A15 Zr3Hg: theory against experiment

Lattice constant a. Calculations give 5.518 Å with GGA-PBEsol. Measurements give 5.558 Å (β-W type) and 5.558 Å (cubic, X-ray diffraction).

Volume. Calculations give 21.51 Å³/atom with r²SCAN+rVV10, 20.39 Å³/atom with DFT-LDA, 21 Å³/atom with GGA-PBEsol, 21.91 Å³/atom with GGA-PBE, 21.32 Å³/atom with MACE-MPA-0 (machine-learned potential), 22.12 Å³/atom with SevenNet-0 (machine-learned potential), 20.97 Å³/atom with PET-OMAD-S (machine-learned potential), 21.44 Å³/atom with SCAN and 21.77 Å³/atom with r2SCAN meta-GGA. In the lab it is 21.48 Å³/atom (diffraction).